Calculated properties

Formula; Symmetry; System; Functional; Remark; Result; measured
CuAlAsBr; R3m; -; PBE+D3(BJ); -; ΔEf -0.1 eV atom⁻¹; -
HfZr₃Se₆S₂; -; isolated sheet; LDA; -; electron affinity 5.5 eV; -
KRbCu₂F₆ (potassium rubidium copper fluoride); Fm-3m; -; rSCAN; -; calculated band-gap energy 0.0 eV; -
AsGa₂AlN₄; P-4m2; -; LDA; -; calculated band-gap energy 0.0 eV; -
SnBiSbSe₄; R3m; -; B3PW91; doubtful: the step to a band edge, which was taken from another method's bands, may not hold here; calculated minimum direct band gap 0.350 eV; -
MoTi2Al; Fm-3m; -; PET-OMat-S (machine-learned potential); -; B0 147 GPa; -
BN; Fmm2; [001] axis strained by -3%, remaining dimensions unchanged; GFN1-xTB (tight binding); without LO-TO splitting; highest Γ-point phonon frequency 1362 cm-1; unstrained BN (hexagonal, AA' stacking, P63/mmc): highest zone-centre phonon = 1367 cm⁻¹ (infrared spectroscopy)
HfIrSi₂ (hafnium iridium silicide); Pmma; -; r²SCAN; -; D(E) averaged from about 0.2 eV below to about 0.2 eV above EF 0.511 states/eV per atom; -